Computed values

formula, space group, case, observed, method, remark, result
YSc₂InN₄, I4̄m2, "Pb on the Sc site (Pb_Sc) (site 2 of 2), 1-in-8 replacement", -, GGA-PBE, -, lattice constant a 4.715 Å; c lattice constant 9.345 Å; per-atom volume change ΔV/V_0 2.350 %
zinc-blende GaAs, F-43m, -, band gap = 1.43 eV (bulk), PBE0@PBE, -, theoretical lowest direct band-gap energy E_dir 1.525 eV
Fe₃Si (triiron silicide), Fm3̄m, "(110) surface plane, film 9.9 angstroms in thickness", -, GGA-PBE, -, electron work function 4.72 eV
YCuCoP2, I-4m2, "(100) surface, 5.8 Å film", -, GGA-PBE, -, electron work function 4.15 eV
Sn2SiGeO8, Pmmm, -, -, SevenNet-0 (machine-learned potential), -, ΔE_f -1.77 eV/atom
rock-salt titanium(IV) carbide, -, -, -, vdW-DF, -, electronic DOS in a window of about ±0.2 eV centered on the Fermi energy 0.146 states/eV per atom
Sn₃Ge₅, Amm2, -, -, GGA-PBE, -, electronic DOS in a window of about ±0.4 eV centered on the Fermi energy 0.127 states/eV per atom
FeCoTe₂, -, "freestanding sheet, in-plane strain ε_xx = ε_yy = +0.75%", -, RPBE, doubtful, electronic DOS in a window of about ±0.4 eV centered on the Fermi energy 0.774 states/eV per atom
InAlP₂(112̄0) surface, R3m, film 4.0 angstroms in thickness, -, HSE06, -, VBM depth below vacuum 6.22 eV
Al₅GaP₂As₄, Cm, -, -, PET-OMat-S (machine-learned potential), -, G_VRH 41.60 GPa; aggregate Young's modulus Y (VRH) 104.2 GPa; maximum phonon frequency at Γ (simulation cell) 412.4 cm-1; excess enthalpy over a mechanical mixture of Imm2 Ga₃PAs₂ and Imm2 Al₃PAs₂ 2.357 meV atom⁻¹; isotropic Poisson ratio (VRH) 0.253; H_V (empirical estimate) 6.281 GPa
MnCl₃ (manganic chloride), P3₂12, -, -, LDA, not the ground state, net magnetization 1.00 μB per atom
Ti₃MoAl₈, Imm2, "neutral interstitial B atom (Bᵢ), 24-atom supercell, referenced to the pure elements", -, r²SCAN, doubtful: it includes the strain energy of another functional's geometry, E_form 0.63 eV
CSi₇, Amm2, -, -, LDA, -, electronic DOS in a window of about ±0.4 eV centered on the Fermi energy 0.132 states/eV per atom
Pt₄SSe₇, Pm, -, -, GGA-PBEsol, -, electronic DOS in a window of about ±0.4 eV centered on the Fermi energy 0.224 states/eV per atom
CrMoN₂, P3̄m1, -, -, GGA-PBE, doubtful, lattice constant a 2.794 Å; c lattice constant 5.395 Å; crystal density 8.010 g/cm³; ⟨d_NN⟩ 2.073 Å; average distance d_avg from Cr to the 6 nearest atoms 2.041 Å
Hf₂SSe₂Te, -, "Nb on the Hf site (Nb_Hf) (next to 2 S, 2 Se and 2 Te) in a sheet, with 25% niobium", -, r²SCAN, -, vertical distance between the top and bottom atoms 3.424 Å; mean dopant-site bond length (CN = 6) 2.656 Å; relative variation of the area per atom -3.650 %
Cd2SSe, P3m1, "Zn substituting for Cd (next to 3 S and 1 Se), 1 in 18", -, HSE06@PBE, -, theoretical max. energy gap near E_F 1.691 eV; theoretical E_LUMO − E_HOMO 1.691 eV
LaLiOS, P4/nmm, "Hf on the La site (Hf_La), with 12.5% hafnium", -, GGA-PBE, -, lattice constant a 4.000 Å; c lattice constant 8.692 Å; mean dopant-site bond length (CN = 4) 2.056 Å; per-atom volume change ΔV/V_0 -1.986 %
IrNiSi₂(100) surface, Pmn2₁, film 3.5 angstroms in thickness, -, PET-OMAD-S (machine-learned potential), -, γ_surf 2.02 J/m^2
BN (boron nitride), P6̄m2, "freestanding sheet, 3-layer", "BN (hexagonal (h-BN), P63/mmc): smallest direct gap = 6.45 eV (film, doped, 300 K, photocurrent excitation spectroscopy)", rSCAN, -, theoretical lowest direct band-gap energy E_dir 5.136 eV
CoNi₃Ge₂Si₂, Pm, -, -, r2SCAN+rVV10, -, electronic DOS in a window of about ±0.4 eV centered on the Fermi energy 0.290 states/eV per atom
AuCu₃O₂(0001) surface, R3̄m, film 11.6 angstroms in thickness, -, GGA-PBEsol, -, ⟨d_NN⟩ 1.876 Å; film thickness measured between the outermost atomic centers 10.14 Å; minimum interatomic distance 1.801 Å
TaMo₃S₈, P6̄m2, "N on the S site (N_S) (site 1 of 4), with 3.12% nitrogen", -, GFN1-xTB (tight binding), doubtful: it relaxed to a cell whose proportions differ from the given one's by over 8%, electronic DOS in a window of about ±0.4 eV centered on the Fermi energy 0.173 states/eV per atom
Al₂SbAs, P4̄m2, -, -, GW (G0W0 from PBE), -, theoretical E_g 1.26 eV
TaNbC₂(112̄0) surface, P6̄m2, film 7.4 angstroms in thickness, -, r²SCAN, -, γ_surf 2.48 J/m^2
InGaSSe, R3m, "freestanding sheet, 2-layer", -, HSE06, -, CBM depth below vacuum 4.30 eV
CaPd2Si2, I4/mmm, -, -, LDA, -, electronic DOS in a window of about ±0.2 eV centered on the Fermi energy 0.504 states/eV per atom
WMo3S2Se6, Cm, "Cr substituting for Mo (site 1 of 3), 1 in 6", -, GGA-PBE, doubtful: it includes the strain energy of another functional's geometry, substitution energy 0.88 eV
Si₃C₂Sn, Cm, -, -, r²SCAN, -, ΔE_f 0.56 eV/atom
marcasite-type iron diselenide(100) surface, Pnnm, film 9.4 angstroms in thickness, -, GGA-PBE, doubtful, electron work function 4.45 eV
MnFe₆(100) surface, C2/m, film 13.1 angstroms in thickness, -, r²SCAN, -, net magnetization 2.35 μB per atom
ScAlN2, P3m1, "(11-20) surface, 10.0 Å film", -, GGA-PBEsol, -, γ_surf 1.53 J/m^2